DFT results

Cd2TiSnO6 in R3
functional: LAK
remark: doubtful
harmonic mean of the directional hole effective masses: 1.390 m_0

monoclinic hafnium zirconium tantalum selenide (Hf$_2$ZrTaSe$_8$) in P2/m
functional: r2SCAN+D3(BJ)
minimum first-shell distance around Ta: 2.610 angstrom
maximum distance from Ta to its first-shell neighbors: 2.623 angstrom

rhombohedral ordered Ga$_{0.5}$Al$_{0.5}$As$_{0.5}$Sb$_{0.5}$ in R3m, -1% biaxial strain parallel to (0001)
functional: PBE+D3(BJ)
remark: without LO-TO splitting
highest-frequency Γ mode without LO–TO splitting: 363 cm-1

tetragonal lithium beryllium phosphide (LiBeP) in P4/nmm, +1.5% biaxial strain parallel to (001)
functional: r²SCAN
cell volume per atom: 13.3 Å3/atom
expt.: unstrained LiBeP (P4/nmm): volume = 13.15 Å³/atom (diffraction)

CoPtNi2 in R-3m
functional: PET-OMat-S (machine-learned potential)
lowest optical phonon frequency at Γ (imaginary shown as negative): 73.89 cm-1

Ni5AuSn2 in Amm2
functional: GGA-PBEsol
cell volume per atom: 13.4 Å3/atom

trigonal Cd$_6$SSe$_5$ in P3m1, +3.38% shear, axes [0001] and [11-20]
functional: GGA-PBE
mean nearest-neighbour distance: 2.651 angstrom
minimum first-shell distance around Se: 2.671 angstrom
maximum distance from Se to its first-shell neighbors: 2.693 angstrom

GeSiS2Se2 in C2, -0.5% uniaxial strain along [001]
functional: LDA
static dielectric constant: 10.1

monoclinic ordered Zn$_{0.5}$Cd$_{0.5}$S$_{0.5}$Se$_{0.5}$ in Pm, [010] axis strained uniaxially by +2%
functional: r²SCAN
a: 7.038 angstrom
b: 4.134 angstrom
unit cell dimension c: 7.046 angstrom
density: 4.969 g/cm³
mean nearest-neighbour distance: 2.436 angstrom
minimum first-shell distance around Cd: 2.535 angstrom

trigonal ruthenium zirconium molybdenum nitride (RuZrMo$_4$N$_6$) in P3m1
functional: GGA-PBE
density: 8.765 g/cm³
mean nearest-neighbour distance: 2.158 angstrom
a: 2.909 angstrom
unit cell dimension c: 17.06 angstrom
mean distance d$_{avg}$ of the 6 nearest atoms from the Ru site: 2.168 angstrom

gamma-TiCu in P4/nmm
functional: GGA-PBEsol
remark: doubtful: it includes the strain energy of another functional's geometry
ΔE$_f$: -0.14 eV atom⁻¹
expt.: formation enthalpy = -22.2 kJ/mol (powder, calorimetry)

monoclinic barium nickel arsenide (BaNi$_2$As$_2$) in C2/m, +1% biaxial strain parallel to (001)
functional: GGA-PBE
a: 12.58 angstrom
b: 4.211 angstrom
unit cell dimension c: 4.153 angstrom
density: 6.487 g/cm³
mean nearest-neighbour distance: 2.584 angstrom
minimum first-shell distance around Ba: 3.479 angstrom